We ran DFT-r2SCAN on the titanium tungsten silicide TiWSi (P3m1) and found that its DOS within ~0.2 eV of E_F is 0.468 states/eV per atom, its average v_F is 2.345 10⁵ m/s, its polarization-averaged intraband plasma energy is 2.344 eV, its intraband plasma energy for polarisation parallel to the basal plane is 2.370 eV, its intraband plasma frequency ω_p (E ∥ c) is 2.290 eV and its orientation-averaged ρλ product is 31.25 10⁻¹⁶ Ω m².
When WC-type NbN (P-6m2) (at 3 GPa) is calculated with DFT-PBE, the DOS within ~0.2 eV of E_F is 0.115 states/eV per atom.
When intermetallic Pd₂CuIn (P-6m2) is calculated with revPBE, the DOS within ~0.2 eV of E_F is 0.406 states/eV per atom and the average v_F is 6.399 10⁵ m/s.
We ran DFT-PBEsol on intermetallic CaPd (Pm-3m) (using the CaCd cell parameters) and found that its DOS within ~0.2 eV of E_F is 0.426 states/eV per atom, its average v_F is 6.645 10⁵ m/s, its Voigt–Reuss–Hill shear modulus is 12.00 GPa, its VRH-averaged elastic modulus E is 29.06 GPa, its C11 is 37.08 GPa and its C12 is 6.56 GPa.
We ran DFT-PBEsol on intermetallic Ni₂Ga₃ (P-3m1) (biaxial ε_∥ = +2%, (0001) plane) and found that its DOS within ~0.2 eV of E_F is 0.299 states/eV per atom, its polarization-averaged intraband plasma energy is 5.366 eV, its intraband plasma energy for polarisation parallel to the basal plane is 5.746 eV, its intraband plasma frequency ω_p (E ∥ c) is 4.512 eV, its orientation-averaged ρλ product is 13.12 10⁻¹⁶ Ω m² and its in-plane ρλ product is 11.56 10⁻¹⁶ Ω m².
Experimentally, unstrained TiB2 (P6/mmm) has a shear modulus of 263 GPa (isotropic average), a Young's modulus of 560 GPa (298 K), a C11 of 660 GPa (single crystal, dynamic resonance) and a C12 of 48.98 GPa (single crystal, 300 K). Experimentally, unstrained TiB2 (hexagonal, P6/mmm) has a C13 of 101 GPa. When the titanium boride TiB₂ (P6/mmm) (using the MgB₂ cell parameters) is calculated with DFT-PBEsol, the DOS within ~0.2 eV of E_F is 0.138 states/eV per atom, the Voigt–Reuss–Hill shear modulus is 192.9 GPa, the VRH-averaged elastic modulus E is 411.6 GPa, the C11 is 514.5 GPa, the C12 is 40.48 GPa and the C13 is 22.65 GPa.
When alpha-Sn (biaxial ε_∥ = +3%, (001) plane) is calculated with DFT-r2SCAN, the DOS within ~0.2 eV of E_F is 0.050 states/eV per atom, the E_strain is 12.78 meV atom⁻¹ and the direction-averaged in-plane stress σ_ip (positive for tension) is 1.819 GPa.
When intermetallic YZnPb (F-43m) is calculated with DFT (LDA), the DOS within ~0.2 eV of E_F is 0.587 states/eV per atom, the average v_F is 5.660 10⁵ m/s, the Voigt–Reuss–Hill shear modulus is 19.49 GPa, the VRH-averaged elastic modulus E is 53.12 GPa, the C11 is 106.5 GPa and the C12 is 43.43 GPa.